First-principles data

crystal	symmetry	system	theory	remark	result	lab value
Al4NiPtAgCo	Pmmm, orthorhombic	1/1 superlattice	rVV10	-	net magnetization 0.06 μ_B/atom	-
copper indium telluride CuInTe2	Pmn21, orthorhombic	-	r2SCAN meta-GGA	-	volume per atom 30.4 Å^3/atom	CuInTe2 (I-42d): volume 29.33 Å³/atom (diffraction)
TiCr2Te2Se2	P21/m, monoclinic	2/2 superlattice	r2SCAN meta-GGA	-	net magnetization 1.14 μ_B/atom	-
gallium vanadium oxide GaVO4	I-4, tetragonal	-	DFT (PBEsol)	-	formation energy -2.19 eV/atom	-
vanadium molybdenum silicide V3Mo3Si2	R-3, rhombohedral	2/2 superlattice	DFT (PBEsol)	-	formation energy -0.52 eV/atom	-
ordered Ba0.5Sr0.5Sb2	Pm, monoclinic	1/1 superlattice	DFT-LDA	-	calculated band gap 0.00 eV	-
Rh4Ni intermetallic	I4/mmm, tetragonal	-	r2SCAN meta-GGA	-	a-axis lattice constant 2.680 angstrom; unit-cell parameter c 18.31 angstrom; density 11.87 g/cm3; mean NN distance 2.608 angstrom; average distance from Ni to its 12 nearest neighbors 2.600 angstrom	-
manganese chromium boride MnCrB4	P6/mmm, hexagonal	2/2 superlattice	SevenNet-0 (machine-learned potential)	-	C11 494.8 GPa; C12 355.9 GPa; C13 175.3 GPa; C33 246.8 GPa; C44 0.05 GPa	-
ordered GaP0.5Sb0.5	C2/m, monoclinic	-	DFT-LDA	doubtful: it includes the strain energy of another functional's geometry	formation energy -0.05 eV/atom	-
Nb2Ru4TiAl intermetallic	P4/mmm, tetragonal	1/1 superlattice	DFT (PBEsol)	-	formation energy -0.54 eV/atom	-
wolframite-type MoMgO4	-	-	r2SCAN meta-GGA	-	volume per atom 10.9 Å^3/atom	MoMgO4 (C2/m): volume 13.23 Å³/atom (293 K, diffraction)
NiIn2 intermetallic	I4/mcm, tetragonal	-	vdW-DF3-opt1	-	density of states within about 0.4 eV of the Fermi energy 0.474 states/eV per atom	-
LaFI2	-	sheet, two layers, parallel, I over I	HSE06+D3	-	calculated Eg^dir 3.767 eV; interlayer binding energy of the bilayer 0.102 J/m²	-
rock-salt InAs	-	-	vdW-DF-cx	-	bulk modulus 68 GPa	bulk modulus 40.6 GPa (rock-salt, high-pressure phase, extrapolated to zero pressure, EDXD)
yttrium bismuth oxide YBiO3	P3m1, trigonal	1/1 superlattice	BLYP	-	volume per atom 15.6 Å^3/atom	-
VRuCoPt intermetallic	Pmmm, orthorhombic	-	DFT (PBEsol)	-	formation energy -0.31 eV/atom	-
ordered BaMo0.5W0.5O4	P2/c, monoclinic	2/2 superlattice	DFT (PBEsol)	-	volume per atom 16.5 Å^3/atom	-
ordered Sr0.5Ca0.5Co2Ga2	F222, orthorhombic	1/1 superlattice	HSE06 hybrid DFT	-	formation energy 0.02 eV/atom	-
barium lithium copper oxide BaLiCuO2	Imma, orthorhombic	1/1 superlattice	DFT (PBEsol)	-	average electron effective mass 0.49 m₀	-
SnPbMg2Se2Te2	P3m1	1 + 1 superlattice	r2SCAN meta-GGA	-	orientationally averaged effective hole mass (harmonic average) 0.534 m₀	-
bismuth indium phosphide BiInP2	R3m, rhombohedral	-	PET-OMAD-S (machine-learned potential)	-	formation energy 0.11 eV/atom	-
RbZnAs	P63/mmc	-	DFT (PBEsol)	doubtful: the gap is so narrow that the bands may be inverted	orientationally averaged effective hole mass (harmonic average) 0.065 m₀	-
Hf4In intermetallic	Immm, orthorhombic	-	r2SCAN meta-GGA	-	formation energy -0.10 eV/atom	-
ZrCu2Ag3 intermetallic	Imm2, orthorhombic	-	MACE-MPA-0 (machine-learned potential)	-	formation energy -0.01 eV/atom	-
NiZn3 intermetallic	I4/mmm, tetragonal	-	DFT (PBEsol)	-	density of states within about 0.4 eV of the Fermi energy 0.301 states/eV per atom	-
magnesium lead tin sulfide MgPb2SnS4	C2/m, monoclinic	-	SCAN+rVV10	doubtful: it includes the strain energy of another functional's geometry	formation energy -0.81 eV/atom	-
thorium tin lead sulfide Th2SnPbS6	Pm, monoclinic	1/1 superlattice	r2SCAN meta-GGA	-	calculated band gap 1.35 eV	-
InCuSeS	P-4, tetragonal	2/2 superlattice	r2SCAN meta-GGA	-	density 5.263 g/cm3; mean NN distance 2.391 angstrom; a-axis lattice constant 5.661 angstrom; unit-cell parameter c 11.40 angstrom; average distance from Se to its 4 nearest neighbors 2.517 angstrom; average distance from S to its 4 nearest neighbors 2.408 angstrom	-
SnPbBi2O4Cl2	Amm2	-	MACE-MPA-0 (machine-learned potential)	-	bulk modulus 49 GPa	-
GaAlCuAgSe2Te2	C2, monoclinic	1/1 superlattice	HSE06 hybrid DFT	-	calculated band gap 1.53 eV	-
GaAlAgS3Br	Cm, monoclinic	1/1 superlattice	PET-OMAD-S (machine-learned potential)	-	formation energy -0.77 eV/atom	-
Ir3PtCoNi intermetallic	Pc, monoclinic	2/2 superlattice	HSE06 hybrid DFT	doubtful: it includes the strain energy of another functional's geometry	formation energy -0.03 eV/atom	-